Computed values

Within PBE, MnFePtNi (Pmmm) is found to have a lattice constant a of 3.650 Å, a lattice constant b of 3.783 Å, a lattice constant c of 3.797 Å, a density of 11.55 g/cm³ and a mean distance to the nearest neighbour of 2.628 Å.
PbCdSSe (R3m) was studied in r²SCAN+rVV10, where its lattice constant a equals 4.018 Å, its lattice constant c equals 20.97 Å, its density equals 7.319 g/cm³, its mean distance to the nearest neighbour equals 2.824 Å, its shortest distance from Pb to its first shell of neighbours equals 3.021 Å and its longest distance from Pb to its first shell of neighbours equals 3.038 Å.
Within PBE, La<sub>2</sub>WS<sub>6</sub> (R-3) (at 4.5 GPa) is found to have a lattice constant a of 6.683 Å, a lattice constant c of 14.55 Å, a density of 5.789 g/cm³, a mean distance to the nearest neighbour of 2.473 Å, a shortest distance from La to its first shell of neighbours of 2.831 Å and a longest distance from La to its first shell of neighbours of 3.197 Å.
inverse spinel magnesium gallate (Imma) (+1.5% uniaxial strain along [001]) was studied in PBEsol, where its lattice constant a equals 5.795 Å, its lattice constant b equals 5.888 Å, its lattice constant c equals 8.382 Å, its density equals 5.290 g/cm³, its mean distance to the nearest neighbour equals 1.916 Å and its shortest distance from Mg to its first shell of neighbours equals 2.035 Å. Measurements on unstrained MgGa2O4 (spinel, Fd-3m) find a density of 5.317 g/cm³ (single crystal, X-ray density).
Within r2SCAN, Ba<sub>2</sub>PbSnO<sub>6</sub> (P4/mmm) (-0.5% biaxial strain in the (001) plane) is found to have a lattice constant a of 4.194 Å, a lattice constant c of 8.469 Å, a density of 7.765 g/cm³, a mean distance to the nearest neighbour of 2.250 Å, a shortest distance from Pb to its first shell of neighbours of 2.097 Å and a longest distance from Pb to its first shell of neighbours of 2.191 Å.
Zr<sub>3</sub>Si<sub>5</sub>C<sub>4</sub>Ge<sub>4</sub> (P3m1) (at 5 GPa) was studied in r2SCAN, where its lattice constant a equals 3.479 Å, its lattice constant c equals 25.50 Å, its density equals 4.675 g/cm³, its mean distance to the nearest neighbour equals 2.116 Å and its mean distance from the Zr site to its first shell of neighbours equals 2.125 Å.
A sheet of ReSSe was studied in PBEsol, where its lattice constant a equals 3.070 Å, its mean distance to the nearest neighbour equals 2.431 Å and its height between the outermost atoms equals 3.436 Å.
Within PBE, Fe<sub>3</sub>Co<sub>2</sub>Pt (P2/m) (-0.75% biaxial strain in the (001) plane) is found to have a lattice constant a of 2.569 Å, a lattice constant b of 3.803 Å, a lattice constant c of 7.620 Å, a density of 10.85 g/cm³, a mean distance to the nearest neighbour of 2.444 Å and a shortest distance from Pt to its first shell of neighbours of 2.569 Å.
Within PBE, Al<sub>3</sub>PAs<sub>2</sub> (Imm2) (-1% uniaxial strain along [100]) is found to have a lattice constant a of 3.961 Å, a lattice constant b of 12.00 Å, a lattice constant c of 5.677 Å, a density of 3.222 g/cm³, a mean distance to the nearest neighbour of 2.415 Å and a shortest distance from As to its first shell of neighbours of 2.463 Å.
Within PBE, ZrTiO4 (Cmmm) (-0.75% uniaxial strain along [001]) is found to have a lattice constant a of 6.729 Å, a lattice constant b of 6.792 Å, a lattice constant c of 3.109 Å, a density of 4.746 g/cm³, a mean distance to the nearest neighbour of 2.005 Å and a shortest distance from Ti to its first shell of neighbours of 1.981 Å. Experimentally, unstrained ZrTiO4 (orthorhombic, Pbcn) has a density of 5.15 g/cm³ (theoretical density from unit cell).
MoFe<sub>2</sub>B<sub>4</sub> (Immm) (-1.5% uniaxial strain along [001]) was studied in PBEsol, where its lattice constant a equals 2.969 Å, its lattice constant b equals 3.081 Å, its lattice constant c equals 12.32 Å, its density equals 7.396 g/cm³, its mean distance to the nearest neighbour equals 1.918 Å and its shortest distance from Mo to its first shell of neighbours equals 2.327 Å. When MoFe2B4 (Immm) is measured, a = 2.987, b = 3.097, c = 12.75 Å (single crystal, 293 K, single-crystal X-ray diffraction, on the paper's own axes).
Within PBE, MgCdSn<sub>2</sub>O<sub>6</sub> (R3) (+0.75% biaxial strain in the (11-20) plane) is found to have a lattice constant a of 5.478 Å, a lattice constant c of 14.76 Å, a density of 6.147 g/cm³, a mean distance to the nearest neighbour of 2.096 Å, a shortest distance from Mg to its first shell of neighbours of 2.102 Å and a longest distance from Mg to its first shell of neighbours of 2.259 Å.
Within PBE, ordered HfGa<sub>0.5</sub>Al<sub>0.5</sub> (Cmmm) is found to have a lattice constant a of 6.009 Å, a lattice constant b of 8.226 Å, a lattice constant c of 3.014 Å, a density of 10.11 g/cm³, a mean distance to the nearest neighbour of 2.959 Å and a shortest distance from Ga to its first shell of neighbours of 2.959 Å.
Eu2Zn2In (P4/mbm) was studied in PBE+U, where its lattice constant a equals 8.120 Å and its lattice constant c equals 4.192 Å.
MnP-type nickel monosilicide (Pnma) (+1% uniaxial strain along [001]) was studied in PBE, where its lattice constant a equals 5.146 Å, its lattice constant b equals 3.368 Å, its lattice constant c equals 5.659 Å, its density equals 5.876 g/cm³, its mean distance to the nearest neighbour equals 2.289 Å and its shortest distance from Ni to its first shell of neighbours equals 2.289 Å. In experiments on NiSi (Pnma), a = 5.15, b = 3.35, c = 5.6 Å (powder, X-ray diffraction, on the paper's own axes). In experiments on unstrained NiSi (B31 (MnP type), Pnma), the density is 5.86 g/cm³.
Within PBE, NiAgIn<sub>3</sub> (P3m1) is found to have a lattice constant a of 4.647 Å, a lattice constant c of 5.545 Å, a density of 8.181 g/cm³, a mean distance to the nearest neighbour of 2.743 Å, a shortest distance from Ni to its first shell of neighbours of 2.715 Å and a longest distance from Ni to its first shell of neighbours of 3.110 Å.
Within PBEsol, Ag<sub>3</sub>AsSe<sub>3</sub> (R3c) (+1% biaxial strain in the (0001) plane) is found to have a lattice constant a of 11.45 Å, a lattice constant c of 8.270 Å, a density of 6.741 g/cm³, a mean distance to the nearest neighbour of 2.500 Å, a shortest distance from Se to its first shell of neighbours of 2.457 Å and a longest distance from Se to its first shell of neighbours of 2.739 Å. When unstrained Ag3AsSe3 (R3c) is measured, a = 11.299, c = 8.759 Å (diffraction).
Within PBE+D3(BJ), Ta<sub>2</sub>WMoSe<sub>8</sub> (P3m1) (-1.5% uniaxial strain along [11-20]) is found to have a lattice constant a of 3.348 Å, a lattice constant c of 25.38 Å, a density of 8.664 g/cm³, a mean distance to the nearest neighbour of 2.554 Å, a shortest distance from Mo to its first shell of neighbours of 2.532 Å and a longest distance from Mo to its first shell of neighbours of 2.545 Å.
Within PBEsol, Cu<sub>4</sub>BiAs<sub>3</sub>S<sub>4</sub> (Pm) (-0.8% biaxial strain in the (001) plane) is found to have a lattice constant a of 5.370 Å, a lattice constant b of 3.829 Å, a lattice constant c of 11.58 Å, a density of 5.694 g/cm³, a mean distance to the nearest neighbour of 2.284 Å and a shortest distance from As to its first shell of neighbours of 2.283 Å.
Within PBEsol, NaZn<sub>2</sub> (Fd-3m) (at 2.5 GPa) is found to have a lattice constant a of 7.425 Å, a density of 4.990 g/cm³, a mean distance to the nearest neighbour of 2.776 Å and a mean distance from the Zn site to its 6 nearest neighbours of 2.625 Å.
TiNb<sub>3</sub>CN<sub>3</sub> (P4/mmm) (+2% biaxial strain in the (001) plane) was studied in r2SCAN, where its lattice constant a equals 4.480 Å, its lattice constant c equals 4.342 Å, its density equals 7.253 g/cm³, its mean distance to the nearest neighbour equals 2.171 Å, its shortest distance from Nb to its first shell of neighbours equals 2.171 Å and its longest distance from Nb to its first shell of neighbours equals 2.240 Å.
Ni3S2 (R32) (+1.5% biaxial strain in the (0001) plane) was studied in PBE, where its lattice constant a equals 5.809 Å, its lattice constant c equals 7.066 Å, its density equals 5.795 g/cm³, its mean distance to the nearest neighbour equals 2.281 Å, its shortest distance from Ni to its first shell of neighbours equals 2.281 Å and its longest distance from Ni to its first shell of neighbours equals 2.566 Å. Experimentally, unstrained Ni3S2 (R32) has a density of 5.87 g/cm³. Experimentally, unstrained Ni3S2 (heazelwoodite, rhombohedral, R32) has a = 5.746, c = 7.134 Å.
Hf3ZrC4 (R-3m) was studied in PBE, where its lattice constant a equals 3.300 Å, its lattice constant c equals 32.34 Å, its density equals 11.02 g/cm³, its mean distance to the nearest neighbour equals 2.330 Å, its shortest distance from C to its first shell of neighbours equals 2.326 Å and its longest distance from C to its first shell of neighbours equals 2.349 Å.
Within PBEsol, SnSi<sub>6</sub>C (Cm) is found to have a lattice constant a of 12.26 Å, a lattice constant b of 3.681 Å, a lattice constant c of 6.594 Å, a density of 3.386 g/cm³, a mean distance to the nearest neighbour of 2.162 Å and a β of the conventional cell of 99.70 °.
Within PBE, rhombohedral Sb (R-3m) (+1% biaxial strain in the (0001) plane) is found to have a lattice constant a of 4.423 Å, a lattice constant c of 11.35 Å, a density of 6.307 g/cm³, a mean distance to the nearest neighbour of 2.967 Å, a shortest distance from Sb to its first shell of neighbours of 2.967 Å and a longest distance from Sb to its first shell of neighbours of 2.967 Å. When unstrained Sb (rhombohedral, R-3m) is measured, the density is 6.7 g/cm³ (293 K). When unstrained Sb (trigonal, R-3m) is measured, a = 4.31 Å.
Within r2SCAN, Sn2GeSiO8 (I-4) is found to have a lattice constant a of 4.746 Å, a lattice constant c of 10.74 Å, a density of 6.402 g/cm³ and a mean distance to the nearest neighbour of 1.778 Å.
NbTi<sub>3</sub>Si<sub>2</sub>Ge<sub>2</sub> (Pm) was studied in PBE, where its lattice constant a equals 4.582 Å, its lattice constant b equals 3.636 Å, its lattice constant c equals 7.561 Å, its density equals 5.773 g/cm³, its mean distance to the nearest neighbour equals 2.595 Å and its β of the conventional cell equals 90.02 °.
SrCaHfZrO<sub>6</sub> (F-43m) (at 6 GPa) was studied in r2SCAN, where its lattice constant a equals 8.133 Å, its density equals 6.092 g/cm³, its mean distance to the nearest neighbour equals 2.195 Å, its shortest distance from Hf to its first shell of neighbours equals 2.023 Å, its longest distance from Hf to its first shell of neighbours equals 2.023 Å and its change in volume equals -3.164 %.
Within r2SCAN, cadmium germanium arsenide (Aem2) is found to have a lattice constant a of 8.429 Å, a lattice constant b of 8.383 Å, a lattice constant c of 11.56 Å, a density of 5.448 g/cm³, a mean distance to the nearest neighbour of 2.469 Å and a shortest distance from Cd to its first shell of neighbours of 2.597 Å. Experimentally, CdGeAs2 (chalcopyrite, I-42d) has a density of 5.612 g/cm³ (298 K, X-ray).
GaVC2 (P3m1) was studied in PBE, where its lattice constant a equals 3.303 Å, its lattice constant c equals 15.53 Å, its density equals 4.912 g/cm³ and its mean distance to the nearest neighbour equals 1.919 Å.
A sheet of VSnS2Se2 was studied in PBEsol, where its lattice constant a equals 3.439 Å, its lattice constant b equals 6.469 Å, its mean distance to the nearest neighbour equals 2.428 Å and its height between the outermost atoms equals 2.942 Å.
Within r²SCAN+rVV10, PdAs<sub>6</sub>H<sub>12</sub>O<sub>4</sub> (C2/m) (remark: doubtful: two programs disagree under rev-vdW-DF2) is found to have a lattice constant a of 13.83 Å and a β of the conventional cell of 102.6 °.